ordered Ta0.5Nb0.5N (Pmma, No. 51), uniaxial [010] strain of +0.5%; PBE; volume 10.7 Å³/atom
lithium gallate (LiGaO2) (R-3m, No. 166), fixed LiInO2 cell; PBEsol; theoretical minimum direct band gap 2.271 eV [experimental value: unstrained LiGaO2 (orthorhombic, Pna21): band gap = 5.6 eV]
iron diselenide (FeSe2) (P63/mmc, No. 194); PBE+D3(BJ); theoretical bandgap 0.00 eV [experimental value: FeSe2 (Pnnm): band gap = 0.9 eV]
P-gold(I) bromide, +2.4% biaxial strain parallel to (001), zero out-of-plane strain; LDA; harmonic mean of the directional hole effective masses 0.658 m₀
alpha-GaPO4 (P3121); r²SCAN; volume 12.9 Å³/atom [experimental value: volume = 12.74 Å³/atom (293 K, diffraction)]
hexagonal-diamond Ge (P63/mmc), at 3 GPa; HSE06; theoretical minimum direct band gap 0.433 eV
PdMnSi (P-62m); PBEsol; D_calc 7.927 g/cm3; average nearest-neighbour interatomic distance 2.399 angstrom; cell length a 6.189 angstrom; unit-cell parameter c 3.589 angstrom; average distance from the Pd site to its 11 nearest neighbors 2.706 angstrom
Pd3Co3FeMn (Pmmm, No. 47); LDA; volume 11.9 Å³/atom